simple cubic Ge (Pm-3m)
functional: revPBE
remark: doubtful
density of states within about 0.2 eV of the Fermi energy: 0.496 states/eV per atom
mean Fermi velocity ⟨v_F⟩: 13.81 10⁵ m/s

orthorhombic Al2GaSb3 (Imm2)
functional: r2SCAN+rVV10
ΔH_f: -0.21 eV per atom

tetragonal silver metaborate (I-42d)
functional: MACE-MPA-0 (machine-learned potential)
V/N: 9.5 Å3/atom

trigonal hafnium silicate (P-3m1)
functional: HSE06
theoretical VBM–CBM gap: 5.34 eV
measured: HfSiO4 (amorphous): band gap 6.0 eV

SnGe3S4 (C2/m)
functional: r²SCAN
V/N: 21.1 Å3/atom

monoclinic W2GaLiO8 (P2/c)
functional: PBEsol0
theoretical VBM–CBM gap: 5.43 eV

monoclinic SrPSe3 (P2_1/c), (001) biaxial strain, ε = -1.5%
functional: PBE
a: 7.015 Å
unit-cell parameter b: 7.778 Å
cell length c: 12.08 Å
ρ_calc: 4.310 g/cm3
mean distance to the closest neighbouring atom: 2.405 Å
shortest Sr–neighbor distance in the first coordination shell: 3.185 Å
measured: SrPSe3 (P21/c): a = 6.963 Å (single crystal, single-crystal X-ray diffraction, on the paper's own axes)

hexagonal InCuNi (P6_3/mmc)
functional: WC
density of states within about 0.2 eV of the Fermi energy: 0.484 states/eV per atom

monoclinic InScSi2O7 (C2), (010) biaxial strain, ε = -2%
functional: PBEsol
electron effective mass m*: 0.53 m0

monoclinic Sn3HfS7Se (Pm), uniaxial strain ε = +2% along [100]
functional: PBE+D3(BJ)
E_strain: 2.834 meV/atom
σ_uniaxial (tensile > 0): 2.022 GPa

lead titanate, 2D form
functional: LDA
remark: doubtful
hole eff. mass (directional harmonic avg.): 1.898 m0

trigonal ordered InP0.5Sb0.5 (P3m1), (0001) biaxial strain, ε = +1%
functional: LDA
V/N: 29.5 Å3/atom

hexagonal WZrN2 (P-6m2)
functional: PBE
ρ_calc: 9.740 g/cm3
mean distance to the closest neighbouring atom: 2.121 Å
a: 3.673 Å
cell length c: 4.422 Å
⟨d_NN⟩ (W site, 5-fold coordination): 2.157 Å

rhombohedral titanium(III) oxide (R-3m)
functional: PBE
V/N: 23.5 Å3/atom
measured: Ti2O3 (R-3c): volume 10.53 Å³/atom (diffraction)

In2Ga2SSe3 (P3m1), -0.5% biaxial strain in the (0001) plane
functional: HSE06@PBE
theoretical VBM–CBM gap: 1.22 eV

tetragonal HgTi2O2 (P4mm)
functional: r²SCAN
remark: doubtful: it relaxed to a cell whose proportions differ from the given one's by over 8%
density of states within about 0.2 eV of the Fermi energy: 0.923 states/eV per atom

orthorhombic Co5RhW2 (Amm2), (100) biaxial strain, ε = +2%
functional: PBEsol
maximum first-shell bond length around tungsten: 2.715 Å
relative change in the (100) interplanar spacing: -1.292 %

tetragonal TaSbO5 (I4mm)
functional: revPBE
theoretical lowest direct bandgap: 1.969 eV

rhombohedral Fe2BiRuO6 (R3)
functional: LDA
theoretical VBM–CBM gap: 0.00 eV

chalcopyrite copper indium diselenide (I-42d), under 1 GPa
functional: SevenNet-l3i5+D3(BJ) (machine-learned potential)
V/N: 24.1 Å3/atom
measured: CuInSe2 (I-42d) at ambient pressure: volume 24.24 Å³/atom (diffraction)

orthorhombic ordered LiTa0.5Nb0.5O3 (Pmm2)
functional: BLYP
remark: doubtful: it includes the strain energy of another functional's geometry
ΔH_f: -2.78 eV per atom

CaF2 (Fm-3m), +2% uniaxial strain along [001]
functional: PBE
theoretical lowest direct bandgap: 7.527 eV
measured: unstrained CaF2 (Fm-3m): smallest direct gap 12.1 eV (far-UV reflectance)

rock salt silver chloride (Fm-3m), under 1 GPa
functional: PET-OMat-S (machine-learned potential)
V/N: 21.5 Å3/atom
measured: AgCl (Fm-3m) at ambient pressure: volume 21.33 Å³/atom (diffraction)

cubic titanium dioxide (Fd-3m)
functional: GFN1-xTB (tight binding)
V/N: 21.2 Å3/atom
measured: TiO2 (P42/mnm): volume 10.41 Å³/atom (diffraction)

NbSi2 (P6/mmm)
functional: PBE
density of states within about 0.2 eV of the Fermi energy: 0.510 states/eV per atom
relative energy vs. the P6422 polymorph: 471.6 meV/atom

NbP (P-6m2)
functional: SCAN
theoretical VBM–CBM gap: 0.00 eV
measured: NbP (I41md): band gap 0 eV (a metal, no gap)

Sr2ZrSnO6 (I4/m)
functional: HSE06
theoretical lowest direct bandgap: 5.964 eV

orthorhombic ordered Sn0.25Ge0.5Si0.25O2 (Cmmm), uniaxial strain ε = -1.5% along [100]
functional: rigid-ion Morse (force field)
E_strain: 3.057 meV/atom
σ_uniaxial (tensile > 0): -6.809 GPa

CoNiB2 (Pmn21)
functional: PET-OMat-S (machine-learned potential)
bulk modulus: 276 GPa

BiSbI6, 2D form, in-plane strain: +1.6%, biaxial
functional: LDA
E_strain: 1.919 meV/atom
avg. in-plane σ_2D (tension > 0): 0.302 N/m

PtSn4 (Ccce), -1% biaxial strain in the (001) plane
functional: PBEsol
a: 6.361 Å
unit-cell parameter b: 11.25 Å
cell length c: 6.465 Å
ρ_calc: 9.618 g/cm3
mean distance to the closest neighbouring atom: 2.782 Å
shortest Sn–neighbor distance in the first coordination shell: 2.782 Å
measured: PtSn4 (Ccce): a = 6.419 Å (298 K, Bond X-ray diffractometry, on the paper's own axes)

Pb2Si2CGe3 (Amm2)
functional: PBE
density of states within about 0.2 eV of the Fermi energy: 0.302 states/eV per atom